First-principles data

Q: What does PET-MAD-S 1.6+D3(BJ) (machine-learned potential) give for Ga2AlP3 (I-4m2)?
A: The second-order elastic constant C44 is 64.39 GPa.

Task: estimate the optB88-vdW result for HfPtSi (F-43m).
Answer: second-order elastic constant C44 77.60 GPa, Poisson's ratio (Hill) 0.328, aggregate compressional wave velocity VP 4.576 km s⁻¹, S-wave velocity of the polycrystalline material 2.314 km s⁻¹ and θD from elastic constants 289.7 K

Task: estimate the PET-OMat-S (machine-learned potential) result for Cd5Sn (R32).
Answer: second-order elastic constant C44 0.49 GPa

Q: What does PET-OMAD-S+D3(BJ) (machine-learned potential) give for ordered GaTe0.5Se0.5 (P-3m1)?
A: The second-order elastic constant C44 is 14.02 GPa and the Poisson's ratio (Hill) is 0.254.

Q: What does MACE-MPA-0 (machine-learned potential) give for KCo2Zn9 (P6/mmm)?
A: The second-order elastic constant C44 is 26.13 GPa, the Poisson's ratio (Hill) is 0.304, the aggregate compressional wave velocity VP is 3.223 km s⁻¹, the S-wave velocity of the polycrystalline material is 1.711 km s⁻¹ and the θD from elastic constants is 216.7 K.

Q: What does PBEsol give for InMnF3 (R3m)?
A: The second-order elastic constant C44 is 22.72 GPa, the maximum local spin moment is 4.458 Bohr magnetons, the Poisson's ratio (Hill) is 0.365, the aggregate compressional wave velocity VP is 4.231 km s⁻¹, the S-wave velocity of the polycrystalline material is 1.951 km s⁻¹ and the θD from elastic constants is 264.1 K.

Task: estimate the PET-OMat-S (machine-learned potential) result for Ba2FeNbO6 (P4/mmm) (remark: not the ground state).
Answer: second-order elastic constant C44 93.01 GPa, Poisson's ratio (Hill) 0.239, aggregate compressional wave velocity VP 6.436 km s⁻¹, S-wave velocity of the polycrystalline material 3.767 km s⁻¹ and θD from elastic constants 516.2 K

Task: estimate the PBE result for wurtzite InN.
Answer: second-order elastic constant C44 46.76 GPa, Poisson's ratio (Hill) 0.309, empirically estimated Vickers hardness 7.987 GPa, aggregate compressional wave velocity VP 5.371 km s⁻¹, S-wave velocity of the polycrystalline material 2.821 km s⁻¹ and θD from elastic constants 372.0 K
In experiments on it, the Vickers hardness is 11.2 GPa and the Debye temperature is 660 K (calorimetric, fit over narrow temperature range, heat capacity Debye fit). In experiments on InN (P63mc), the C44 is 55 GPa (film, grazing-incidence inelastic x-ray scattering).

Task: estimate the PET-OMat-S (machine-learned potential) result for CsGeBrCl2 (P4/mmm).
Answer: second-order elastic constant C44 8.50 GPa, Poisson's ratio (Hill) 0.281, aggregate compressional wave velocity VP 3.382 km s⁻¹, S-wave velocity of the polycrystalline material 1.866 km s⁻¹ and θD from elastic constants 194.5 K

Q: What does PET-OMAD-S (machine-learned potential) give for HfLiGa (P-6m2)?
A: The second-order elastic constant C44 is 48.74 GPa, the maximum phonon frequency at Γ (simulation cell) is 483.0 cm-1, the Poisson's ratio (Hill) is 0.248, the aggregate compressional wave velocity VP is 4.172 km s⁻¹, the S-wave velocity of the polycrystalline material is 2.415 km s⁻¹ and the θD from elastic constants is 313.9 K.

Q: What does LDA give for Au4NBr (P-43m)?
A: The second-order elastic constant C44 is 0.94 GPa, the Poisson's ratio (Hill) is 0.495, the aggregate compressional wave velocity VP is 2.818 km s⁻¹, the S-wave velocity of the polycrystalline material is 0.292 km s⁻¹ and the θD from elastic constants is 35.56 K.

Task: estimate the SevenNet-l3i5+D3(BJ) (machine-learned potential) result for ordered AlTe0.25Se0.5S0.25 (P3m1).
Answer: second-order elastic constant C44 5.97 GPa

Q: What does PET-OMat-S (machine-learned potential) give for In2GaSb3 (P3m1)?
A: The second-order elastic constant C44 is 16.49 GPa.

Q: What does MACE-MPA-0 (machine-learned potential) give for Cd3SSe2 (P-3m1)?
A: The second-order elastic constant C44 is 29.25 GPa, the Poisson's ratio (Hill) is 0.306, the aggregate compressional wave velocity VP is 3.903 km s⁻¹, the S-wave velocity of the polycrystalline material is 2.063 km s⁻¹ and the θD from elastic constants is 242.4 K.

Task: estimate the MACE-MPA-0 (machine-learned potential) result for ordered In0.5Ga0.25Al0.25As (P-42m).
Answer: second-order elastic constant C44 38.00 GPa, Poisson's ratio (Hill) 0.313, empirically estimated Vickers hardness 3.830 GPa, aggregate compressional wave velocity VP 4.363 km s⁻¹, S-wave velocity of the polycrystalline material 2.278 km s⁻¹ and θD from elastic constants 254.2 K

Q: What does PET-OMAD-S (machine-learned potential) give for ordered Sn2.5Ge1.5C (I-4m2)?
A: The second-order elastic constant C44 is 33.16 GPa.

Q: What does SevenNet-0 (machine-learned potential) give for Co2Br3I (P-6m2)?
A: The second-order elastic constant C44 is 20.34 GPa and the Poisson's ratio (Hill) is 0.371.

Q: What does MACE-MPA-0 (machine-learned potential) give for AuAlSe2 (P3m1)?
A: The second-order elastic constant C44 is 6.70 GPa.

Task: estimate the SevenNet-0 (machine-learned potential) result for Al2AsSb (R3m).
Answer: second-order elastic constant C44 20.84 GPa

Q: What does SevenNet-0 (machine-learned potential) give for ordered Ta0.5Nb0.5N (P3m1)?
A: The second-order elastic constant C44 is 27.41 GPa, the Poisson's ratio (Hill) is 0.393, the aggregate compressional wave velocity VP is 5.397 km s⁻¹, the S-wave velocity of the polycrystalline material is 2.266 km s⁻¹ and the θD from elastic constants is 321.7 K.

Q: What does PET-OMat-S (machine-learned potential) give for Be3CdS3Se (R3m)?
A: The second-order elastic constant C44 is 33.23 GPa, the Poisson's ratio (Hill) is 0.263, the aggregate compressional wave velocity VP is 5.764 km s⁻¹, the S-wave velocity of the polycrystalline material is 3.267 km s⁻¹ and the θD from elastic constants is 416.0 K.

Q: What does EAM (force field) give for FeCo3PdNi3 (P-4m2)?
A: The second-order elastic constant C44 is 96.78 GPa, the Poisson's ratio (Hill) is 0.337, the aggregate compressional wave velocity VP is 5.103 km s⁻¹, the S-wave velocity of the polycrystalline material is 2.530 km s⁻¹ and the θD from elastic constants is 372.9 K.

Task: estimate the PET-OMat-S (machine-learned potential) result for ordered Cs0.5Rb0.5CaCl3 (P4/mmm).
Answer: second-order elastic constant C44 9.02 GPa

Task: estimate the PET-OMat-S (machine-learned potential) result for ordered Zn0.25Hg0.75Se0.125S0.125Te0.75 (R3m).
Answer: second-order elastic constant C44 10.85 GPa, Poisson's ratio (Hill) 0.332, aggregate compressional wave velocity VP 2.829 km s⁻¹, S-wave velocity of the polycrystalline material 1.419 km s⁻¹ and θD from elastic constants 147.9 K

Task: estimate the PET-OMAD-S (machine-learned potential) result for Sr6CN2Te (P4/mmm).
Answer: second-order elastic constant C44 25.78 GPa

Task: estimate the Stillinger-Weber (force field) result for ordered Cd0.5Zn0.5Se (I-42d).
Answer: second-order elastic constant C44 36.94 GPa, Poisson's ratio (Hill) 0.285, aggregate compressional wave velocity VP 4.249 km s⁻¹, S-wave velocity of the polycrystalline material 2.329 km s⁻¹ and θD from elastic constants 264.0 K

Task: estimate the EAM (force field) result for NiAg (R-3m).
Answer: second-order elastic constant C44 33.42 GPa, Poisson's ratio (Hill) 0.367, aggregate compressional wave velocity VP 4.309 km s⁻¹, S-wave velocity of the polycrystalline material 1.974 km s⁻¹ and θD from elastic constants 271.2 K

Q: What does r2SCAN give for Pt (Fm-3m)?
A: The second-order elastic constant C44 is 61.20 GPa, the Poisson's ratio (Hill) is 0.407, the aggregate compressional wave velocity VP is 4.051 km s⁻¹, the S-wave velocity of the polycrystalline material is 1.606 km s⁻¹ and the θD from elastic constants is 218.1 K.
Experimentally, it has a C44 of 76.5 GPa (fcc), a Poisson's ratio of 0.38 (fcc, commercial purity), a longitudinal speed of sound of 3.96 km/s (298 K), a transverse speed of sound of 1681 m/s (polycrystal, 293 K) and a Debye temperature of 220 K (fcc).

Task: estimate the MACE-MPA-0 (machine-learned potential) result for MnFe2Ni9 (P4/mmm).
Answer: second-order elastic constant C44 131.0 GPa

Q: What does PET-MAD-S 1.6 (machine-learned potential) give for Ga3SbAs2 (P3m1)?
A: The second-order elastic constant C44 is 33.11 GPa, the Poisson's ratio (Hill) is 0.240, the empirically estimated Vickers hardness is 5.523 GPa, the aggregate compressional wave velocity VP is 4.468 km s⁻¹, the S-wave velocity of the polycrystalline material is 2.612 km s⁻¹ and the θD from elastic constants is 295.6 K.

Task: estimate the PET-OMAD-S (machine-learned potential) result for MgHgSe2 (P-4m2).
Answer: second-order elastic constant C44 19.88 GPa, Poisson's ratio (Hill) 0.372, aggregate compressional wave velocity VP 3.355 km s⁻¹, S-wave velocity of the polycrystalline material 1.516 km s⁻¹ and θD from elastic constants 168.8 K

Q: What does PBE give for CuAu-ordered In0.5Ga0.5Sb (remark: doubtful)?
A: The second-order elastic constant C44 is 28.79 GPa, the Poisson's ratio (Hill) is 0.274, the empirically estimated Vickers hardness is 3.238 GPa, the aggregate compressional wave velocity VP is 3.586 km s⁻¹, the S-wave velocity of the polycrystalline material is 2.002 km s⁻¹ and the θD from elastic constants is 206.4 K.